PbHgS₂ [#156] | DFT-LDA | hole effective mass (harmonic mean over directions) 0.597 m_0
ordered In₀.₇₅Ga₀.₂₅Se [#156], [11̄00] axis strained by +1.5%, remaining dimensions unchanged | HSE06@PBE | theoretical direct gap Eg,dir 0.825 eV
tetragonal WO3 [P4/ncc] | DFT (r2SCAN) | V/N 14 Å^3/atom; vs expt.: volume = 13.74 Å³/atom (diffraction)
Mn₂CoNi [#47] | PW91 (remark: not the ground state) | net magnetic moment μ 0.7 μB/atom